DFT results

We ran PBEsol on the Pt-Au compound PtAu [Pm-3m] and found that its average volume per atom is 16.0 Å^3/atom.
We ran SevenNet-l3i5 (machine-learned potential) on yttrium cadmium bismuth oxide (YCd$_4$BiO$_4$) [P4/mmm] and found that its lowest optical phonon frequency at Γ (imaginary shown as negative) is 23.34 cm⁻¹.
When ferroelectric LiNbO$_3$ [R3c] (shear strain of +2.25% between the [1-100] and [0001] directions) is calculated with HSE06@PBE, the calculated direct gap E$_g$,dir is 5.411 eV. Experimentally, unstrained LiNbO3 (R3c) has a smallest direct gap of 3.9 eV (single crystal, 298 K, direct transition).
When NaVS2 [R3m] is calculated with PBEsol, the magnetic moment is 0.50 μB per atom.
We ran PBEsol on a sheet of Hf2MoTiS8 and found that its electronic DOS in a window of about ±0.2 eV centered on the Fermi energy is 0.456 states/eV per atom, its spin polarisation in the vicinity of the Fermi level is 9.74 % and its maximum site-projected spin moment is 0.349 μB.
When tantalum germanide (TaGe$_2$) [I4/mmm] (P = 3 GPa) is calculated with PBEsol (remark: without LO-TO splitting), the maximum zone-center phonon frequency (no LO-TO splitting) is 235 cm⁻¹.
When strontium titanium tin oxide (Sr$_2$TiSnO$_6$) [Fm-3m] (fixed Ba$_2$TiSnO$_6$ cell) is calculated with MACE-MPA-0 (machine-learned potential), the Hill-averaged shear modulus G$_H$ is 78.23 GPa, the isotropic Young's modulus in the Voigt–Reuss–Hill (VRH) scheme is 192.5 GPa, the C$_{11}$ is 218.2 GPa, the C$_{12}$ is 69.24 GPa, the C$_{44}$ is 80.82 GPa and the Voigt-Reuss-Hill Poisson ratio ν$_{VRH}$ is 0.230.
We ran SCAN on hafnium zirconium niobium nitride (HfZrNb$_2$N$_4$) [Pmm2] and found that its calculated E$_{gap}$ is 0.00 eV.
We ran SCAN on calcium titanium oxide (CaTiO$_3$) [P4mm] (fixed PbTiO$_3$ cell) (remark: doubtful: it relaxed to a cell whose proportions differ from the given one's by over 8%) and found that its calculated direct gap E$_g$,dir is 3.371 eV. Measurements on unstrained CaTiO3 (orthorhombic perovskite, Pnma) find a smallest direct gap of 3.5 eV (Gamma-Gamma, approximate).
When tungsten sulfide (WS$_2$) [P4$_2$/mnm] is calculated with PBEsol, the average volume per atom is 18.0 Å^3/atom. In experiments on WS2 (R3m), the volume is 17.74 Å³/atom (diffraction).
We ran PBE on Li6SiWS8 [P-42m] and found that its electronic DOS in a window of about ±0.4 eV centered on the Fermi energy is 0.462 states/eV per atom, its Hill-averaged shear modulus G$_H$ is 4.51 GPa, its isotropic Young's modulus in the Voigt–Reuss–Hill (VRH) scheme is 11.75 GPa, its C$_{11}$ is 28.18 GPa, its C$_{12}$ is 2.96 GPa and its C$_{13}$ is 1.96 GPa.
We ran r2SCAN on Pb$_2$Hf$_2$N$_3$F$_3$ [Pmmm] and found that its heat of formation is -1.74 eV per atom.
When AlCu [P-1] (+2% uniaxial strain along [001]) is calculated with CHGNet 0.3.0 (machine-learned potential), the average volume per atom is 14.1 Å^3/atom. As measured, unstrained AlCu (C2/m) has a volume of 14.03 Å³/atom (diffraction).
When a sheet of Sn2S3Se is calculated with PBEsol, the nearest-neighbor distance averaged over all atoms is 2.631 angstrom, the thickness t measured between outermost atomic centres is 3.347 angstrom, the unit cell dimension a is 3.606 angstrom, the b-axis lattice constant is 6.240 angstrom and the average distance from the Sn site to its 6 nearest neighbors is 2.644 angstrom.
When Cs4BiTaH12 [P-3m1] is calculated with PET-MAD-S 1.6+D3(BJ) (machine-learned potential), the heat of formation is 0.09 eV per atom.
We ran PET-OMAD-S (machine-learned potential) on GaSb-I and found that its average volume per atom is 28.5 Å^3/atom.
We ran PBE on ruthenium cobalt silicide (RuCo$_2$Si$_6$) [P-3m1] (remark: doubtful: it includes the strain energy of another functional's geometry) and found that its heat of formation is -0.39 eV per atom.
When pseudobrookite-type MgTi$_2$O$_5$ ((100) in-plane biaxial strain of -2%) is calculated with PBEsol, the calculated direct gap E$_g$,dir is 2.844 eV. As measured, unstrained MgTi2O5 (pseudobrookite, Cmcm) has a band gap of 3.4 eV.
When silver copper chloride (AgCuCl$_2$) [P3m1] ((0001) in-plane biaxial strain of +3.6%) is calculated with PBE, the hole effective mass (harmonic mean over directions) is 0.847 mₑ, the strain energy is 6.114 meV per atom and the average in-plane stress (σ$_{xx}$ + σ$_{yy}$)/2 (tensile > 0) is 1.306 GPa.
We ran PBE on NiPdGe$_2$Co$_4$O$_8$ [C2/m] and found that its magnetic moment is 0.03 μB per atom.
We ran Stillinger-Weber (force field) on CdHgS2 [P3m1] (+2.4% biaxial strain in the (10-10) plane, other dimensions held) and found that its strain energy is 13.20 meV per atom and its average in-plane stress (σ$_{xx}$ + σ$_{yy}$)/2 (tensile > 0) is 3.381 GPa.
We ran LDA on ruthenium silicide (RuSi$_2$) [Fm-3m] and found that its average volume per atom is 14.6 Å^3/atom.
We ran PBE+D3(BJ) on zinc blende ZnS [F-43m] (remark: doubtful: it includes the strain energy of another functional's geometry) and found that its E − E(P63mc, form 1) is -1.15 meV per atom.
We ran PET-MAD-S 1.6 (machine-learned potential) on AgAlB$_4$C$_4$ [P2/m] and found that its average volume per atom is 9.6 Å^3/atom.
When Fe2CoPd [Cmmm] is calculated with PBEsol, the heat of formation is 0.05 eV per atom.
We ran MACE-MPA-0 (machine-learned potential) on iridium palladium silicide (IrPd$_3$Si$_4$) [Pm] (+3% [001] uniaxial strain) and found that its strain energy is 5.147 meV per atom and its σ (uniaxial, tension positive) is 3.744 GPa.
When magnesium manganese fluoride (MgMnF$_4$) [Cmmm] (+3% [010] uniaxial strain) is calculated with PBE, the average volume per atom is 12.8 Å^3/atom.
When pyrite-type FeTe$_2$ is calculated with LDA, the calculated E$_{gap}$ is 0.00 eV. Measurements on FeTe2 (Pnnm) find a band gap of 0.35 eV (electrical transport).
We ran LAK on hafnium titanium oxide (HfTiO$_4$) [P-4m2] (remark: doubtful: it includes the strain energy of another functional's geometry) and found that its heat of formation is -3.55 eV per atom. Experimentally, HfTiO4 (orthorhombic alpha-PbO2 type, disordered, Pbcn) has a formation enthalpy of -2034 kJ/mol, or -3.513 eV/atom (powder, 298 K, oxide-melt solution calorimetry with tabulated oxide enthalpies).
We ran MACE-MPA-0 (machine-learned potential) on Zn2SiO4 [I-42d] (+1.2% uniaxial strain along [001]) and found that its average volume per atom is 11.9 Å^3/atom. In the lab, unstrained Zn2SiO4 (R-3) shows a volume of 12.46 Å³/atom (diffraction).
We ran PBEsol on iridium cobalt nickel silicide (IrCoNi$_2$Si$_4$) [Pm] ((001) in-plane biaxial strain of +2.4%) and found that its longest Co bond length in the first coordination shell is 2.772 angstrom and its ε$_{zz}$ (z normal to the (001) plane) is -2.344 %.
We ran PBE+D3(BJ) on mercury selenide (HgSe$_2$) [Pa-3] and found that its average volume per atom is 25.8 Å^3/atom.